Calculated properties

Co$_{3}$Ga$_{2}$Mn$_{3}$N$_{2}$ (space group Pmmm) (-1% biaxial strain in the (100) plane) was studied in DFT (PBEsol), where its longest distance from Co to its first shell of neighbours equals 1.841 Å and its strain normal to the (100) plane equals 0.558 %.

ordered Cd$_{0.25}$Zn$_{0.75}$O (space group P3m1) was studied in SCAN, where its hole mass (harmonic mean over directions) equals 0.401 m_e.

ThCr2Si2-type As$_{2}$BaCo$_{2}$ (space group I4/mmm) (no spin) was studied in DFT (PBEsol) (remark: doubtful), where its density of states within about 0.4 eV of the Fermi level equals 0.863 states/eV per atom.

ordered Hf$_{0.5}$Zr$_{0.5}$O$_{2}$ (space group R-3m) was studied in RPBE, where its calculated band gap equals 3.5 eV.

A two-dimensional structure of ordered Sb$_{2}$S$_{0.5}$Se$_{1.5}$Te was studied in DFT (PBEsol), where its ionization energy equals 5.2 eV.

Experiment gives unstrained La3Ni2B2N3 (tetragonal, I4/mmm) a = 3.725 Å and a density of 6.942 g/cm³ (calculated from X-ray cell). Within DFT (r2SCAN), La3Ni2B2N3 (space group I4/mmm) (+2.4% biaxial strain in the (001) plane) is found to have a lattice constant a of 3.847 Å, a lattice constant c of 19.51 Å, a density of 6.873 g/cm³, a mean distance to the nearest neighbour of 2.023 Å, a shortest distance from La to its first shell of neighbours of 2.507 Å and a longest distance from La to its first shell of neighbours of 2.721 Å.

Within DFT (PBEsol), As$_{6}$GaIn$_{5}$ (space group P31m) is found to have an elastic constant C44 of 22.62 GPa, a Poisson's ratio (Hill average) of 0.294, a Vickers hardness (empirical estimate) of 4.125 GPa, a longitudinal speed of sound in a polycrystal of 4.104 km/s, a transverse speed of sound in a polycrystal of 2.216 km/s and an elastic Debye temperature of 244.9 K.

Within DFT (PBE), SnHfSi2O8 (space group Cmmm) (on the lattice of SnGeSi2O8) is found to have a lowest optical phonon at the zone centre (negative if imaginary) of 53.43 cm⁻¹.

A two-dimensional structure of In$_{3}$SSe$_{2}$ (+1% biaxial strain in its plane) was studied in optB86b-vdW, where its calculated band gap equals 1.4 eV.

Bi$_{3}$InSe$_{3}$Te$_{3}$ (space group R3m) was studied in PET-OMat-S+D3(BJ) (machine-learned potential), where its shear modulus (Hill average) equals 12.31 GPa, its Young's modulus (Hill average) equals 33.23 GPa, its elastic constant C11 equals 64.09 GPa, its elastic constant C12 equals 32.65 GPa, its elastic constant C13 equals 26.19 GPa and its elastic constant C33 equals 42.95 GPa.

O$_{6}$Si$_{2}$Zr (space group C222) was studied in GLLB-SC (remark: doubtful), where its hole mass (harmonic mean over directions) equals 2.304 m_e.

Within HSE06@PBE, InAlO3 (space group P63/mmc) (-1.5% biaxial strain in the (0001) plane) is found to have a calculated smallest direct gap of 4.506 eV.

AuI$_{4}$In (space group P-3m1) was studied in LDA (VWN), where its density of states within about 0.4 eV of the Fermi level equals 0.806 states/eV per atom.

In$_{2}$NP (space group P3m1) was studied in AM05, where its volume equals 20 Å³ per atom.

In the lab, unstrained Ga2O3 (C2/m) shows a band gap of 4.8 eV (approximate). Within HSE06@PBE, monoclinic Ga$_{2}$O$_{3}$ (+3% uniaxial strain along [010]) is found to have a calculated band gap of 3.9 eV.

Hf$_{2}$O$_{9}$Pb$_{3}$Sn (space group P4/mmm) was studied in DFT (PBEsol) (remark: doubtful), where its formation energy equals -2.2 eV per atom.

Experiment gives unstrained MgO (rock salt, Fm-3m) a band gap of 7.83 eV. MgO (space group Fm-3m) (-2.4% biaxial strain in the (001) plane, other dimensions held) was studied in GW (G0W0 from LDA), where its calculated band gap equals 7.7 eV.

Within DFT (PBE), a two-dimensional structure of GaSSbTe$_{2}$ (remark: without LO-TO splitting) is found to have a highest zone-center phonon of 237 cm⁻¹.

marcasite-type OsP2 (space group Pnnm) (+1.6% uniaxial strain along [010]) was studied in DFT (PBE) (remark: without LO-TO splitting), where its highest zone-center phonon equals 511 cm⁻¹.

Measurements on unstrained O2Ti (anatase, I41/amd) find a band gap of 3.2 eV (bulk value). O$_{2}$Ti (space group Pnma) (-4.5% biaxial strain in the (001) plane) was studied in GW (G0W0 from PBEsol), where its calculated band gap equals 5.1 eV.

Within PET-MAD-S 1.6 (machine-learned potential), CoHf$_{2}$Ni$_{2}$Si$_{4}$ (space group Imm2) is found to have a volume of 15 Å³ per atom.

Within DFT-LDA, Fe$_{2}$NiRu (space group P2/m) (on the lattice of Fe2CoNi) is found to have a magnetic moment of 0.3 μB per atom.

wurtzite AlSb was studied in WC, where its energy relative to the I-4m2 structure equals -179.4 meV/atom.

AuPd$_{2}$ (space group Cmcm) (at 8 GPa) was studied in optB88-vdW, where its volume equals 16 Å³ per atom.